compound; symmetry; system; theory; remark; result; lab value
hexagonal GaTe; -; -; PBEsol+D3; -; volume per atom 29.0 A^3/atom; GaTe (C2/m): volume 29.94 Å³/atom (diffraction)
KSe4Cl; F-43m; at 4.5 GPa; r²SCAN; -; electronic DOS in a window of about ±0.2 eV centered on the Fermi energy 1.031 states/eV per atom; -
Ge4S5Se2Te; Cm; -; GGA-PBEsol; -; volume per atom 20.9 A^3/atom; -
MnZnOS; P3m1; -2.25% uniaxial strain along [0001], other dimensions held; TASK; -; maximum local spin moment 4.522 μ_B; -
tetragonal K2SnCl6; P4/mnc; +1.5% uniaxial strain along [001]; r²SCAN; -; CBM effective mass 0.66 mₑ; -
Mg4Zn3O7; R3m; at 4 GPa; GGA-PBE; -; CBM effective mass 0.32 mₑ; -
ZrSnS2Se2; -; isolated sheet, -2% uniaxial strain along a shortest lattice vector; LAK; doubtful: the gap is so narrow that the bands may be crossed or inverted; computed lowest direct band-gap energy E_dir 1.030 eV; -
YbTiWO6; P4mm; -; r²SCAN; -; electronic DOS in a window of about ±0.2 eV centered on the Fermi energy 0.715 states/eV per atom; -
SiC; P6_3/mmc; -; rSCAN; -; electronic DOS in a window of about ±0.2 eV centered on the Fermi energy 0.086 states/eV per atom; -
ScSi2NbO8; I-4m2; -3.6% biaxial strain in the (110) plane; r²SCAN; -; "lattice parameter along the a axis 6.519 Å; c-axis length 5.708 Å; mass density 4.422 g/cm3; average nearest-neighbor distance ⟨dNN⟩ 1.684 Å; shortest center-to-vertex distance in the Sc coordination polyhedron 2.103 Å; maximum distance from Sc to its first-shell neighbors 2.237 Å"; -
NbCrCN; P3m1; on the lattice of NbWCN; r²SCAN; doubtful; "electronic DOS in a window of about ±0.2 eV centered on the Fermi energy 0.170 states/eV per atom; average Fermi velocity 2.396 10⁵ m/s"; -
B-Nb2O5; -; -; GGA-PBE; -; CBM effective mass 1.19 mₑ; Nb2O5 (α): electron mass 4 m_e (oxygen-deficient, n-type, Seebeck effect)